{"compound": "KCo2Al9", "space_group": "#191", "method": "DFT-PBEsol", "shear modulus G [GPa]": 59, "Young modulus [GPa]": 142}
{"compound": "Ta6PdBiSe", "space_group": "#99", "method": "rev-vdW-DF2", "volumetric mass density [g cm⁻³]": 14.10, "E_compound − E_competing phases [meV/atom]": 24, "electronic DOS g(EF) [per eV per atom]": 0.54}
{"compound": "Y2Bi2O", "space_group": "C2/m", "system": "(20-1) surface", "method": "RPBE", "ΔE_H (RPBE) [eV]": 0.05}
{"compound": "LaAl3C3", "space_group": "Pnma", "method": "DFT-r2SCAN", "net magnetic moment μ [μ_B/atom]": 0.0}
{"compound": "InRe3N6", "space_group": "#141", "method": "DFT-HSE06", "calculated bandgap [eV]": 0.0}
{"compound": "Rb3Hg2F7", "space_group": "#63", "method": "r2SCAN+rVV10", "net magnetic moment μ [μ_B/atom]": 0.0}
{"compound": "RhPd4ZnI", "space_group": "#123", "method": "DFT-r2SCAN", "net magnetic moment μ [μ_B/atom]": 0.0}
{"compound": "ordered Mg0.25Zn0.75O", "space_group": "#115", "observed": "Mg0.25Zn0.75O (alloy, P63mc): band gap 3.83 eV (film, optical absorption)", "method": "DFT-HSE06", "calculated bandgap [eV]": 2.9}
{"compound": "Ir36Zn36B", "space_group": "#156", "method": "DFT-r2SCAN", "mean atomic volume [Å³/atom]": 14}
{"compound": "NaTi2(AsO4)3", "space_group": "R-3c", "method": "DFT-HSE06", "calculated direct band gap [eV]": 4.33}
{"compound": "AuCrO2", "space_group": "#166", "method": "DFT-r2SCAN", "net magnetic moment μ [μ_B/atom]": 0.0}
{"compound": "MgPd2Sn(114) slab", "space_group": "#139", "system": "slab: large", "method": "the study of adsorption in BEEF-vdW (on RPBE's structures)", "BEEF-vdW ensemble spread of the H* binding energy [eV]": 0.08, "BEEF-vdW ensemble standard deviation of the CO adsorption energy [eV]": 0.11, "standard deviation of E_ads(H) − E_ads(CO) over the BEEF-vdW ensemble [eV]": 0.07}
{"compound": "Ni34Zn12N11", "space_group": "#65", "method": "DFT-r2SCAN", "enthalpy of formation [eV atom⁻¹]": -0.2}
{"compound": "GdNi4Al", "space_group": "Cmmm", "system": "(110) surface", "method": "DFT-r2SCAN", "remark": "on the GdNi side of (110), O next to Gd, H to Ni", "r²SCAN barrier height ΔE‡ for dissociating adsorbed H2O [eV]": 0.09, "ETS for H2O dissociation in r2SCAN [eV]": -0.73}
{"compound": "ZnBe3Te4", "space_group": "#156", "method": "DFT-r2SCAN", "calculated bandgap [eV]": 2.2}
{"compound": "Li2ZnGeS4", "space_group": "Pc", "method": "DFT-r2SCAN", "net magnetic moment μ [μ_B/atom]": 0.0}
{"compound": "ζ-divanadium pentoxide", "observed": "V2O5 (Pmmn): bulk modulus 50 GPa", "method": "r2SCAN+U", "bulk modulus B0 [GPa]": 64}
{"compound": "Nb3Mo18Tc4S47", "space_group": "#143", "method": "r2SCAN+rVV10", "remark": "the magnetic order is undecided", "net magnetic moment μ [μ_B/atom]": 0.0}
{"compound": "leiteite zinc metaarsenite", "method": "DFT-r2SCAN", "shear modulus G [GPa]": 18, "Young modulus [GPa]": 46}
{"compound": "K2Sn2W3O12", "space_group": "#199", "method": "DFT-r2SCAN", "enthalpy of formation [eV atom⁻¹]": -2.1}
{"compound": "Cu6Ge5O14(CO4)", "space_group": "#2", "method": "r2SCAN+U", "largest site-resolved magnetic moment [Bohr magnetons]": 0.70, "magnetization [T]": 0.00, "ferromagnetic stabilization energy relative to the lowest competing magnetic order [meV per magnetic atom]": -27}
{"compound": "Ti4TaWRe2Cd2", "space_group": "#99", "method": "r2SCAN+rVV10", "shear modulus G [GPa]": 62, "Young modulus [GPa]": 163}
{"compound": "Sc2Co3Ga", "space_group": "#194", "method": "DFT-r2SCAN", "enthalpy of formation [eV atom⁻¹]": -0.4}
{"compound": "PdAsO4", "space_group": "#10", "method": "DFT-r2SCAN", "volumetric mass density [g cm⁻³]": 6.49, "E_compound − E_competing phases [meV/atom]": 96, "atomization energy per atom [eV atom⁻¹]": 3.89}
{"compound": "rubidium lead trichloride (RbPbCl3)", "space_group": "#62", "method": "DFT-PBEsol", "mean atomic volume [Å³/atom]": 33}
{"compound": "In5Te6(20-1) slab", "space_group": "#12", "method": "r2SCAN+rVV10", "surface formation energy [J m⁻²]": 0.4}
{"compound": "FeTi5Sn2O16", "space_group": "#12", "method": "r2SCAN+U", "mean atomic volume [Å³/atom]": 11}
{"compound": "Ta7WSi16(001) slab", "space_group": "#16", "method": "RPBE", "ΔE_N (RPBE) [eV]": -1.35}
{"compound": "ScHfSn", "space_group": "#129", "method": "DFT-r2SCAN", "mean formation energy of a set of vacancies [eV]": 2.42}
{"compound": "SrLaMgSbO6", "space_group": "#7", "method": "DFT-HSE06", "calculated direct band gap [eV]": 5.58, "calculated Eg^SOC [eV]": 5.45}
{"compound": "ScAlGe3O9", "space_group": "#2", "method": "DD-r2SCANH with spin-orbit coupling", "calculated bandgap [eV]": 6.0}
{"compound": "InGe3O3N3", "space_group": "#162", "method": "the study of doping limits (r2SCAN+rVV10, against HSE06's band edges)", "p-type Fermi level limit above Ev [eV]": 2.67, "E_CBM − E_pin for n-type doping [eV]": -0.65}